ordered Rb0.5K0.5Cl (P4/mmm, #123) | r2SCAN+SOC (remark: doubtful: it includes the strain energy of another functional's geometry) | ΔEf -2.22 eV/atom
wurtzite indium monoantimonide (P63mc, #186) | PET-MAD-S 1.6 (machine-learned potential) | ΔEf -0.23 eV/atom [observed: InSb (F-43m): formation enthalpy -30.5 kJ/mol]
ordered Li2S0.5Se0.5 (R-3m, #166), (11-20) surface, 10.4 Å film | DFT-HSE06 | conduction band minimum below the vacuum level 1.88 eV
ordered TiSi0.5Ge0.5 (C2/m, #12), neutral Ti-on-Ge antisite defect (Ti(Ge)), under +2.4% of biaxial strain in the (001) plane (on the ordered crystal's own axes), 36-atom cell, from the pure elements | DFT-PBE | defect formation enthalpy ΔHf -0.24 eV
zirconium titanium nitride (ZrTi2N3) (Immm, #71) | MACE-MPA-0 (machine-learned potential) | isotropic shear modulus μ (Hill approximation) 124.6 GPa | VRH Young's modulus 320.1 GPa | VRH Poisson's ratio 0.285
potassium zinc phosphide (K4ZnP2) (R-3m, #166), (11-20) surface, 5.6 Å film | HSE06@PBE | conduction band minimum below the vacuum level 1.36 eV
Mn3Ni6InGa2 intermetallic (P-3m1, #164), (10-10) surface, 7.2 Å film | DFT-PBE | mean NN distance 2.436 angstrom | vertical distance between the film's topmost and bottommost nuclei 5.812 angstrom | closest atom–atom distance 2.339 angstrom
TaSiC2 (P63mc, #186), (10-10) surface, 8.3 Å film | DFT-PBEsol | average DOS within approximately ±0.2 eV of the Fermi level 0.211 states/eV per atom
cubic strontium titanium trioxide (Pm-3m, #221), Cr at the Ti position (Cr(Ti)), 1 in 8 | LDA+U | theoretical maximum bandgap in the neighbourhood of the Fermi energy 1.885 eV | theoretical occupied-unoccupied gap 0.000 eV [observed: undoped SrTiO3 (perovskite, Pm-3m): band gap 3.3 eV]
ordered Ga0.5Al0.5As (Cm, #8), neutral Al vacancy (V(Al)) (site 1 of 3), 36-atom cell, from the pure elements | PBEsol+D3(BJ) (remark: doubtful: it includes the strain energy of another functional's geometry) | defect formation enthalpy ΔHf 3.91 eV
iron palladium silicide (FePdSi4) (R-3m, #166) | SevenNet-l3i5 (machine-learned potential) | K0 138 GPa
1T-Nb2CS2 (P-3m1), sheet, 3 layers | rSCAN | workfunction 5.86 eV
BaTaSbO6 (P312, #149) | SevenNet-0 (machine-learned potential) | isotropic shear modulus μ (Hill approximation) 35.03 GPa | VRH Young's modulus 91.82 GPa | elastic constant C11 179.2 GPa | elastic constant C12 88.12 GPa | elastic constant C13 45.76 GPa | elastic constant C33 84.41 GPa
RbBe2BO3F2 (R32), neutral F vacancy, 36-atom cell | DFT-PBE | net spin magnetisation per cell 1 μB | maximum site-projected spin moment 0.048 μB
In3P2As (Imm2, #44), (010) surface, 12.8 Å film | DFT-PBE | mean NN distance 2.576 angstrom | vertical distance between the film's topmost and bottommost nuclei 11.13 angstrom | closest atom–atom distance 2.547 angstrom
ordered Ta0.25Nb0.75Se2 (P3m1, #156), neutral Ta interstitial (Ta(i)), 36-atom cell | PBE+D3(BJ) | average DOS within approximately ±0.4 eV of the Fermi level 0.501 states/eV per atom
CuAl2 (copper dialuminide) (Cmmm, #65), (010) surface, 11.6 Å film | DFT-PBEsol | workfunction 4.50 eV
β-disilver telluride, (001) surface, 7.7 Å film | r2SCAN+D3(BJ) (remark: doubtful: it includes the strain energy of another functional's geometry) | γ_surf 0.29 J/m²
Zr2Ti2VN5 (Immm), (010) surface, 4.4 Å film | DFT-PBE (remark: not the ground state) | theoretical band gap 0.00 eV
K2PtCl6-type rubidium hexachlorotitanate(IV) | SCAN (remark: doubtful: it includes the strain energy of another functional's geometry) | ΔEf -2.11 eV/atom [observed: formation enthalpy -1778 kJ/mol (powder, 298.15 K, National Bureau of Standards evaluation of solution calorimetry and decomposition pressures)]
sodium cobalt iron fluoride (Na2CoFeF6) (C2/m, #12) | DFT-PBE | closest atom–atom distance 2.000 angstrom
ordered Ga0.5Al0.5P (P3m1, #156), Pb at the Al position (Pb(Al)) (site 2 of 3), 1 in 9 | DFT-PBEsol | ΔE_sub 2.48 eV
niobium vanadium nitride (NbVN2) (Pmm2, #25), Sb at the Nb position (Sb(Nb)), 25% Sb | optB88-vdW (remark: doubtful: the average over energy may be far from the value at the Fermi level itself, and can even change the other way) | average DOS within approximately ±0.4 eV of the Fermi level 0.230 states/eV per atom
CaRuO3 (calcium ruthenium trioxide) (Pnma, #62), (100) surface, 5.5 Å film | DFT-r2SCAN | ionisation energy 4.40 eV